DFT results

Mo₄GaGe (P4/mmm, No. 123)
functional: DFT (PBEsol)
frequency of the lowest Γ-point optical mode (negative values denote imaginary frequencies): 76.73 cm^-1
basal-plane ρe-ph at 300 K: 44.03 micro-ohm cm
phonon resistivity ρph parallel to c at T = 300 K: 40.79 micro-ohm cm
electron-phonon coupling strength λ: 0.924
electronic mean free path ℓ at 300 K: 2.901 nm

ordered Mg₀.₇₅Zn₀.₂₅O (P4/nmm, No. 129), biaxial ε∥ = -2.25%, (001) plane
functional: DD-RSH-CAM
calculated direct gap Eg,dir: 7.127 eV

In₃AsSb₂ (P3m1, No. 156)
functional: HSE06 hybrid DFT
V/N: 32.9 Å^3/atom

HfMn₂Cu₂Zn (Imm2, No. 44)
functional: vdW-DF2
DOS near EF (about ±0.4 eV): 0.961 states/eV per atom

CrC₂ (P6/mmm, No. 191)
functional: r2SCAN meta-GGA
remark: not the ground state
net magnetization: 0.80 μB/atom

TiTaCu₂ (Fm3̄m, No. 225)
functional: PET-OMAD-S (machine-learned potential)
V/N: 14.3 Å^3/atom

Heusler-type trimanganese silicide, -3.6% strain along the [001] axis, no transverse cell relaxation
functional: DFT (PBEsol)
DOS near EF (about ±0.2 eV): 1.094 states/eV per atom
Fermi-surface average of vF: 1.751 10⁵ m/s
spin polarization near EF: 59.47 %
largest local magnetic moment (spin contribution): 1.973 μB
elastic strain energy: 15.36 meV/atom
longitudinal stress in uniaxial tension (+) or compression (−): -12.68 GPa
observed: unstrained Mn3Si (Fm-3m): ordered moment 1.72 μB (single crystal, for Mn, single-crystal neutron diffraction)

TiIrRhPt (Pmmm), -1.5% uniaxial strain along [100]
functional: r2SCAN meta-GGA
longest center-to-vertex distance in the Pt coordination polyhedron: 2.759 Å
average transverse strain: 0.497 %

ZrMoSi (Pnma, No. 62)
functional: PET-OMAD-S (machine-learned potential)
K0: 170 GPa

HfSe (I4₁md, No. 109)
functional: N12-SX
calculated band gap: 0.17 eV

ordered PbGe₀.₅Sn₀.₅ (R3̄m, No. 166)
functional: HISS
calculated band gap: 0.00 eV

Al₃BN₃P (P3m1, No. 156)
functional: mBJ
calculated direct gap Eg,dir: 2.627 eV

Cu₃CdZn₂S₆ (P3m1, No. 156)
functional: DFT (PBEsol)
remark: without LO-TO splitting
maximum zone-center phonon frequency (no LO-TO splitting): 344 cm^-1

Cs₂SrCaBr₆ (Fm3̄m, No. 225)
functional: MACE-MPA-0 (machine-learned potential)
VRH shear modulus G: 9.04 GPa
VRH-averaged elastic modulus E: 23.39 GPa
c11: 41.71 GPa
c12: 7.44 GPa
c44: 5.72 GPa
ν (Hill average): 0.293

RbPbIrH6 (P3m1)
functional: DFT (PBEsol)
ΔEf: -0.18 eV/atom

Cd₂HgZnTe₄ (P3m1, No. 156), [0001]–[112̄0] shear strain: +2.25%
functional: HSE06 hybrid DFT
frequency of the lowest Γ-point optical mode (negative values denote imaginary frequencies): 22.23 cm^-1

CaMg2PAs (P3m1)
functional: r2SCAN meta-GGA
ΔEf: -1.14 eV/atom

AgGa₂Zn₅ (C2/m, No. 12), fixed AgGa₂Al₅ cell
functional: HSE06 hybrid DFT
DOS near EF (about ±0.2 eV): 0.270 states/eV per atom

PtNi₃Ge₂Si₂ (Amm2, No. 38)
functional: SevenNet-0 (machine-learned potential)
frequency of the lowest Γ-point optical mode (negative values denote imaginary frequencies): 54.40 cm^-1

Cd₄MgHgSe₅Te (Cm, No. 8)
functional: HSE06 hybrid DFT
frequency of the lowest Γ-point optical mode (negative values denote imaginary frequencies): 26.10 cm^-1

WGeSi (P6̄2m, No. 189)
functional: DFT (PBEsol)
mass per unit volume: 10.45 g/cm³
average nearest-neighbour interatomic distance: 2.545 Å
a: 6.868 Å
lattice constant c: 3.321 Å
mean bond length between the W site and its 12 nearest neighbours: 2.814 Å

ordered Zn₀.₅Hg₀.₅O (C2/c, No. 15), biaxial ε∥ = -1.5%, (001) plane
functional: DFT (PBEsol)
remark: doubtful
static dielectric constant κ: 14.6

Mg₃CdSSeTe₂ (Cm, No. 8), under an applied pressure of 4 GPa
functional: PET-MAD-S 1.6 (machine-learned potential)
V/N: 27.1 Å^3/atom

CdZn₂S₂Se (I4̄m2, No. 119), fixed MgZn₂S₂Se cell
functional: DD-r2SCANH
calculated band gap: 2.91 eV